Calculated properties

Within PBEsol+SOC, trigonal BaSi2 (P-3m1) (-1.5% biaxial strain in the (11-20) plane) is found to have a density of states within about 0.2 eV of the Fermi energy of 0.350 states/eV per atom.
rhombohedral Ge4Sn (R3m, #160) was studied in rev-vdW-DF2, where its density of states within about 0.2 eV of the Fermi energy equals 0.060 states/eV per atom.
orthorhombic V5Mo3 intermetallic (Pmm2, #25) was studied in hybrid DFT (HSE06), where its density of states within about 0.2 eV of the Fermi energy equals 0.856 states/eV per atom.
tetragonal Sc3Al intermetallic (I4/mmm, #139) (with the lattice vectors of Sc3Ga) was studied in DFT (r2SCAN), where its density of states within about 0.2 eV of the Fermi energy equals 0.834 states/eV per atom, its average Fermi velocity equals 1.863 10⁵ m/s, its orientationally averaged unscreened plasma frequency equals 2.171 eV, its in-plane Drude plasma frequency equals 2.252 eV, its c-axis unscreened plasma energy equals 1.999 eV and its mean ρ0 × λ over crystal directions equals 30.58 10⁻¹⁶ Ω m².
Al (Cmcm) was studied in DFT (LDA), where its density of states within about 0.2 eV of the Fermi energy equals 0.396 states/eV per atom and its average Fermi velocity equals 12.96 10⁵ m/s.
trigonal platinum palladium nickel silicide (PtPdNi2Si2) (P3m1, #156) was studied in SCAN, where its density of states within about 0.2 eV of the Fermi energy equals 0.358 states/eV per atom.
Within hybrid DFT (HSE06), MgScCu (P-62m) (on the lattice of MgScRh) is found to have a density of states within about 0.2 eV of the Fermi energy of 0.716 states/eV per atom.
Within HISS, V3Pb (Pm-3n) (on the lattice of V3Pt) is found to have a density of states within about 0.2 eV of the Fermi energy of 0.581 states/eV per atom.
Within HSEsol, VIr7 (Fm-3m) is found to have a density of states within about 0.2 eV of the Fermi energy of 0.611 states/eV per atom, a GH of 282.8 GPa, an aggregate Young's modulus Y (VRH) of 688.5 GPa, a C11 of 690.2 GPa, a C12 of 263.8 GPa and a C44 of 341.6 GPa.
trigonal CMn2 (P-3m1, #164) was studied in DFT-PBEsol, where its density of states within about 0.2 eV of the Fermi energy equals 1.020 states/eV per atom, its average Fermi velocity equals 2.322 10⁵ m/s, its spin polarisation in the vicinity of the Fermi level equals 39.08 % and its largest local spin magnetic moment μ_spin equals 1.713 μ_B.
HfTiZr6 (Cmmm) was studied in DFT-PBEsol, where its density of states within about 0.2 eV of the Fermi energy equals 1.573 states/eV per atom.
tetragonal Pd2AuCu intermetallic (P4/mmm, #123) was studied in DFT-PBEsol, where its density of states within about 0.2 eV of the Fermi energy equals 0.800 states/eV per atom and its average Fermi velocity equals 4.058 10⁵ m/s.
Within optB88-vdW, monoclinic silver indium antimonide (AgIn2Sb) (Cm, #8) is found to have a density of states within about 0.2 eV of the Fermi energy of 0.443 states/eV per atom.
In experiments on CuMnAs (tetragonal Cu2Sb type, P4/nmm), the ordered moment is 3.6 μB (film, for Mn, 300 K, neutron diffraction). Within hybrid DFT (HSE06), tetragonal copper manganese arsenide (CuMnAs) (P4/nmm, #129) (-3% isotropic strain within the (001) plane) (remark: not the ground state; doubtful: it relaxed to a cell whose proportions differ from the given one's by over 8%) is found to have a density of states within about 0.2 eV of the Fermi energy of 0.198 states/eV per atom, a spin polarisation in the vicinity of the Fermi level of -21.94 %, a largest local spin magnetic moment μ_spin of 4.515 μ_B, an elastic strain energy of 12.29 meV/atom and a mean biaxial stress (tension positive) of -4.258 GPa.
Within DFT (r2SCAN), PdCu (C2/m) is found to have a density of states within about 0.2 eV of the Fermi energy of 0.455 states/eV per atom and an average Fermi velocity of 4.944 10⁵ m/s.
Within r2SCAN+SOC, C15b Laves phase MgSnCu4 is found to have a density of states within about 0.2 eV of the Fermi energy of 0.140 states/eV per atom.
Within HISS, cubic PdAu7 intermetallic (Fm-3m, #225) is found to have a density of states within about 0.2 eV of the Fermi energy of 0.210 states/eV per atom.
Within hybrid DFT (HSE06), orthorhombic lanthanum yttrium sulfide (La3YS4) (Cmmm, #65) is found to have a density of states within about 0.2 eV of the Fermi energy of 0.433 states/eV per atom.
Within hybrid DFT (HSE06), tetragonal Sc3Cu2Zn intermetallic (P4/mmm, #123) is found to have a density of states within about 0.2 eV of the Fermi energy of 0.482 states/eV per atom.
Within HISS, SrPtGa2Si (I4mm) is found to have a density of states within about 0.2 eV of the Fermi energy of 0.323 states/eV per atom.
Within vdW-DF-C09, SrN2 (I4/mmm) is found to have a density of states within about 0.2 eV of the Fermi energy of 0.511 states/eV per atom, an average Fermi velocity of 5.173 10⁵ m/s, an orientationally averaged unscreened plasma frequency of 5.145 eV, an in-plane Drude plasma frequency of 4.300 eV, a c-axis unscreened plasma energy of 6.514 eV and a mean ρ0 × λ over crystal directions of 10.67 10⁻¹⁶ Ω m².
Within MS-B86bl, rhombohedral BaPtZnIn intermetallic (R3m, #160) is found to have a density of states within about 0.2 eV of the Fermi energy of 0.468 states/eV per atom and an average Fermi velocity of 4.961 10⁵ m/s.
YNi3Cu2 (P6/mmm) was studied in PBEsol+SOC, where its density of states within about 0.2 eV of the Fermi energy equals 0.686 states/eV per atom.
tetragonal yttrium scandium gallium carbide (YSc2GaC) (P4/mmm, #123) was studied in DFT-PBEsol, where its density of states within about 0.2 eV of the Fermi energy equals 0.262 states/eV per atom, its GH equals 79.68 GPa, its aggregate Young's modulus Y (VRH) equals 188.4 GPa, its C11 equals 218.8 GPa, its C12 equals 51.56 GPa and its C13 equals 30.32 GPa.
Within r2SCAN+SOC, orthorhombic La2YMg intermetallic (Pmmm, #47) is found to have a density of states within about 0.2 eV of the Fermi energy of 1.186 states/eV per atom and an average Fermi velocity of 2.510 10⁵ m/s.
monoclinic tantalum antimonide (TaSb4) (C2/c, #15) was studied in DFT (r2SCAN), where its density of states within about 0.2 eV of the Fermi energy equals 0.436 states/eV per atom.
Within vdW-DF-cx, orthorhombic MgIr3 intermetallic (Imm2, #44) (-1.5% isotropic strain within the (001) plane) is found to have a density of states within about 0.2 eV of the Fermi energy of 0.464 states/eV per atom, an average Fermi velocity of 5.622 10⁵ m/s, an elastic strain energy of 10.73 meV/atom and a mean biaxial stress (tension positive) of -8.161 GPa.
rhombohedral Au3In4 intermetallic (R-3m, #166) was studied in DFT-PBEsol, where its density of states within about 0.2 eV of the Fermi energy equals 0.331 states/eV per atom.
orthorhombic Ca2RhNi2 intermetallic (Immm, #71) was studied in TM, where its density of states within about 0.2 eV of the Fermi energy equals 0.633 states/eV per atom.
tetragonal TiNb2 intermetallic (I4/mmm, #139) was studied in DFT-PBEsol, where its density of states within about 0.2 eV of the Fermi energy equals 1.765 states/eV per atom, its average Fermi velocity equals 3.272 10⁵ m/s, its orientationally averaged unscreened plasma frequency equals 6.314 eV, its in-plane Drude plasma frequency equals 6.809 eV, its c-axis unscreened plasma energy equals 5.183 eV and its mean ρ0 × λ over crystal directions equals 4.929 10⁻¹⁶ Ω m².
Within DFT (r2SCAN), tetragonal cadmium nickel tin selenide (CdNiSnSe4) (I-4, #82) (remark: not the ground state; doubtful: the run may have ended in a false, metastable or unconverged electronic or spin state) is found to have a density of states within about 0.2 eV of the Fermi energy of 0.532 states/eV per atom and a spin polarisation in the vicinity of the Fermi level of -99.80 %.
Au2In3 (P-3m1) was studied in r2SCAN+SOC, where its density of states within about 0.2 eV of the Fermi energy equals 0.356 states/eV per atom.